Simulation summary

[hybrid DFT (HSE06)] Sc5FeZn4 (P4/mmm), Al substituting for Zn (next to 8 Sc and 6 Zn), 1 in 16: N(E) within ~0.4 eV of E_F = 0.498 states/eV per atom
[DFT (PBEsol)] RhAl2 (P-62m): N(E) within ~0.4 eV of E_F = 0.303 states/eV per atom
[r2SCAN+SOC] Al2 Hf5 N3 (R-3m, No. 166): N(E) within ~0.4 eV of E_F = 0.311 states/eV per atom
[hybrid DFT (HSE06)] Al10 Cu2 Mo3 W1 (Cmmm, No. 65), neutral aluminum-on-molybdenum antisite (next to 12 Al), 32 atoms per supercell: N(E) within ~0.4 eV of E_F = 0.198 states/eV per atom
[DFT (PBEsol)] Cu1 Ga2 Ta1 (P4/mmm, No. 123), mercury incorporated on the gallium sublattice, substituted fraction x = 1/16: N(E) within ~0.4 eV of E_F = 0.242 states/eV per atom
[HSEsol] Ga1 Mo1 Nb1 Ti1 (P4mm, No. 99), neutral titanium-on-niobium antisite, 32 atoms per supercell: N(E) within ~0.4 eV of E_F = 0.363 states/eV per atom
[DFT (r2SCAN)] Ag8 Ba3 (Immm, No. 71), palladium incorporated on the silver sublattice (site 3 of 4), x_Pd = 6.25%: N(E) within ~0.4 eV of E_F = 0.351 states/eV per atom
[OFR2] Ge3 La1 Pt1 (P2/m, No. 10), aluminum incorporated on the germanium sublattice (site 2 of 3), x_Al = 8.33% (remark: doubtful: the cell isn't fully relaxed): N(E) within ~0.4 eV of E_F = 0.345 states/eV per atom
[DFT (r2SCAN)] Ir2 La6 Rh1 Ru1 (R3, No. 146), zirconium incorporated on the lanthanum sublattice (site 2 of 2), substituted fraction x = 1/18: N(E) within ~0.4 eV of E_F = 0.558 states/eV per atom
[DFT (PBEsol)] O3 V1 Y1 (Pnma, No. 62): N(E) within ~0.4 eV of E_F = 0.476 states/eV per atom, spin polarisation near the Fermi level = 97.05 %, largest atomic spin magnetic moment = 1.536 μB; vs experiment: ordered moment = 1.72 μB (low-temperature perovskite phase (below 75 K), single crystal, for V, neutron diffraction magnetic refinement)
[hybrid DFT (HSE06)] cubic Laves phase NbCr2, nickel incorporated on the niobium sublattice, substituted fraction x = 1/8: N(E) within ~0.4 eV of E_F = 0.563 states/eV per atom
[DFT (r2SCAN)] Hf3 Nb3 Sn2 (R-3, No. 148): N(E) within ~0.4 eV of E_F = 0.942 states/eV per atom
[r2SCAN+SOC] N1 Nb1 Ti3 (R-3m, No. 166): N(E) within ~0.4 eV of E_F = 0.615 states/eV per atom
[DFT (r2SCAN)] Mo2RuNiSi2 (R3m), neutral Ru vacancy, 24-atom cell: N(E) within ~0.4 eV of E_F = 0.631 states/eV per atom, spin polarisation near the Fermi level = 29.43 %, net spin magnetic moment per cell = 3.43 μB, largest atomic spin magnetic moment = 0.580 μB
[DFT (r2SCAN)] In1 Nb1 (I4/mmm, No. 139), neutral interstitial nitrogen, 24 atoms per supercell: N(E) within ~0.4 eV of E_F = 0.534 states/eV per atom
[DFT (PBEsol)] Ti3PtC2 (P63/mmc), Si substituting for C, 1 in 16: N(E) within ~0.4 eV of E_F = 0.552 states/eV per atom